Calculated properties

## TiHf2S6 in #12, atomically thin sheet, 1 ML
rev-vdW-DF2 results
calculated Eg (direct): 0.586 eV

## orthorhombic SiP2 in Pbam
DFT-LDA results
calculated Eg (direct): 1.014 eV
expt.: optical gap = 1.89 eV (300 K, optical absorption)

## Li2Ag2Cl3Br in R3m, (11-20) surface, 9.5 Å film
HSE06+D3(BJ) results
calculated Eg (direct): 3.760 eV

## B2CSe in R3m, sheet, 1 layer
rev-vdW-DF2 results
remark: doubtful
calculated Eg (direct): 2.585 eV